Compound	Space group	System	expt.	Method	Remark	Result
rhombohedral SrPbPI	R3m	nanosheet, 1 layer thick	-	rev-vdW-DF2	doubtful	electron affinity 5.20 eV
orthorhombic WVO4(100) surface	Cmmm	9.9 Å thick film	-	GGA-PBEsol	not the ground state	magnetization M 0.21 Bohr magnetons per atom
zinc blende BP	F-43m	S-on-P substitution, site fraction 1/27	-	MACE-MPA-0 (machine-learned potential)	-	substitution energy 0.92 eV
monoclinic NiCuAl2	P2/m	Zn-on-Al substitution (next to 6 Al, 2 Cu and 4 Ni), site fraction 1/16	-	GGA-PBE	doubtful: it includes the strain energy of another functional's geometry	substitution energy 0.15 eV
CdTe	-	-	a = 6.48 Å (β, cubic)	GGA-PBEsol	-	unit cell dimension a 6.489 Å
orthorhombic Hf3Zr	Pmm2	-	-	r2SCAN+SOC	-	enthalpy of formation 0.00 eV/atom
rock-salt HfN	Fm-3m	(001) surface, 11.3 Å film	-	GGA-PBE	-	surface energy per unit area 1.43 J/m^2
stishovite (SiO2)	-	(001) face, 6.7 Å thick film	SiO2 (amorphous): electron affinity = 0.9 eV (298 K)	r2SCAN+D3(BJ)-ATM	-	electron affinity 3.86 eV
PdNb2SeS5	-	nanosheet	-	PW91	-	DOS near E_F (about ±0.4 eV) 0.191 states/eV per atom
tetragonal HfSiO4	I-4m2	-	HfSiO4 (I41/amd): volume = 10.73 Å³/atom (diffraction)	SevenNet-0+D3(BJ) (machine-learned potential)	-	mean atomic volume 11.5 Å^3/atom
trigonal GaAl5P3As3	P3m1	-	-	r²SCAN	-	unit cell dimension a 3.939 Å; cell parameter along the c axis 19.30 Å
Ni2GeSi	-	(100)-oriented slab, ca. 9 Å thick, outermost germanium exchanged for platinum	-	GGA-PBE	-	DOS near E_F (about ±0.2 eV) 0.544 states/eV per atom
tiemannite (HgSe)	-	(110) face, 10.9 Å thick film	HgSe (F-43m): ionisation energy = 5.8 eV (photoelectric threshold)	HSE	-	ionization energy 5.72 eV
trigonal Nb2W3C2N3	P3m1	-	-	MS2	doubtful: it includes the strain energy of another functional's geometry	enthalpy of formation -0.46 eV/atom
monoclinic Ge7C(010) surface	Cm	5.7 Å thick film	-	PBE+D3	-	theoretical E_g 0.00 eV
HfSSe	-	nanosheet	-	GGA-PBE	doubtful	electron affinity 4.92 eV
triclinic W2Se3Te	P-1	neutral Te vacancy, 24-atom host supercell	-	rev-vdW-DF2	-	average outward displacement of the defect's nearest neighbors -0.113 Å; displacement d_max of the most displaced host atom 0.153 Å
B2 RuAl(110) surface	Pm-3m	8.4 Å thick film	-	GGA-PBE	-	work function 4.86 eV
In3NPAs	Imm2	-	-	GGA-PBEsol	-	θ_D from the mean sound velocity 272.7 K
tetragonal CaAgNiP2(100) surface	I-4m2	6.1 Å thick film	-	GGA-PBEsol	-	mean nearest-neighbour distance 2.440 Å; extent of the slab's atomic coordinates along the surface normal 4.436 Å; minimum interatomic distance 2.217 Å
tetragonal ZrO2(100) surface	P42/nmc	5.3 Å thick film	-	LDA	-	mean nearest-neighbour distance 2.044 Å; extent of the slab's atomic coordinates along the surface normal 3.697 Å; minimum interatomic distance 2.013 Å
rhombohedral Cu2TiCr3S8	R-3m	-	-	SevenNet-0 (machine-learned potential)	-	isotropic shear modulus μ (Hill approximation) 34.15 GPa; Hill Young's modulus E_H 91.39 GPa; ω_max(Γ) of the simulation cell 386.3 1/cm; mixing enthalpy with respect to Fd-3m CuTi2S4 and Fd-3m CuCr2S4 -8.798 meV atom⁻¹
orthorhombic GeSe	-	nanosheet, 1 layer thick	GeSe (orthorhombic (GeS-type, Pnma)): ionisation energy = 5.47 eV (photoemission)	RPBE	-	ionization energy 4.43 eV
orthorhombic Mo2Pt3Pd	Pmm2	-	-	PET-OMat-S (machine-learned potential)	-	enthalpy of formation -0.32 eV/atom
monoclinic SnGeTe2(010) surface	Cm	8.6 Å thick film	-	GGA-PBEsol	-	ionization energy 4.53 eV
Sr2MgWO6	I4/m	(100) surface, 5.5 Å film	-	r²SCAN	-	surface energy per unit area 1.26 J/m^2
Pt2AgZn	P4/mmm	Au substituting for Ag, 1 in 8	-	GGA-PBE	-	unit cell dimension a 2.866 Å; cell parameter along the c axis 7.594 Å; ⟨d⟩ from the doped site to its 12 NNs 2.889 Å; relative variation of the volume per atom 0.040 %
tetragonal LaSbTe	P4/nmm	-	-	GGA-PBE	doubtful	DOS near E_F (about ±0.2 eV) 0.170 states/eV per atom
Ti3Se2O4	C2	neutral O vacancy (site 2 of 3), 27-atom cell, from the pure elements	-	r²SCAN	doubtful: it includes the strain energy of another functional's geometry	ΔE_f 6.24 eV
InAlO3	C2/m	-	-	GGA-PBE	without LO-TO splitting	highest Γ-point phonon frequency 760 1/cm
beta-Si3N4	P63/m	neutral N vacancy (site 1 of 2), 28-atom cell	-	PBE0	-	theoretical HOMO-LUMO gap 0.000 eV
L12 TiZn3(111) surface	Pm-3m	4.5 Å thick film	-	GGA-PBEsol	-	mean nearest-neighbour distance 2.566 Å; extent of the slab's atomic coordinates along the surface normal 2.629 Å; minimum interatomic distance 2.564 Å